Computed values

3R-ScCuO2, +1.5% biaxial strain in the (11-20) plane / PET-MAD-S 1.6 (machine-learned potential) / mean atomic volume 12.9 Å^3/atom; vs experimental value: unstrained ScCuO2 (R-3m): volume = 12.75 Å³/atom (diffraction)
Rh3Al (Pmmn) / GGA-PBEsol / formation energy from the elements -0.45 eV per atom
cubic lanthanum zirconium oxide (Fd-3m), -2% biaxial strain in the (001) plane / HISS / conduction-band effective mass 0.83 m0
tetragonal Hf-Cd-Al compound Hf5Cd4Al (P4/mmm), +1% biaxial strain in the (001) plane / r2SCAN+SOC / DOS near EF (about ±0.2 eV) 0.847 states/eV per atom
MnAu6Ag2 (C2/m) / PET-OMat-S (machine-learned potential) / G_VRH 26.29 GPa / modulus of elasticity (Hill average) 73.43 GPa / Hill-averaged Poisson ratio 0.396 / polycrystalline P-wave velocity 3.168 km/s / S-wave velocity of the polycrystalline material 1.312 km/s / Debye temperature from elastic constants 170.1 K
trigonal Pt-Zn-Pb compound Pt2ZnPb2 (P-3m1) / LDA / mean atomic volume 20.9 Å^3/atom
Ba3Fe2GeO9 (P-3m1) / GGA-PBEsol / incompressibility 163 GPa
VSn2 (Fddd) / HSE06 / DOS near EF (about ±0.4 eV) 0.489 states/eV per atom
tetragonal Ti-Co-Ag compound Ti5Co4Ag (P4/mmm) / GGA-PBEsol / formation energy from the elements -0.32 eV per atom
tetragonal AuCu2GaS4 (gold copper gallium sulfide) (I-42m), +1% biaxial strain in the (001) plane / r²SCAN / DOS near EF (about ±0.2 eV) 0.640 states/eV per atom / strain energy 0.710 meV/atom / average in-plane stress (tensile positive) 0.658 GPa
cubic VWMnGe (vanadium tungsten manganese germanide) (F-43m) / SCAN (remark: not the ground state; doubtful) / DOS near EF (about ±0.2 eV) 0.752 states/eV per atom / average Fermi velocity 3.397 10⁵ m/s
C6H12N4O8Ge (P-1) / r2SCAN+D3(BJ) (remark: without LO-TO splitting) / maximum zone-center phonon frequency (no LO-TO splitting) 3353 cm-1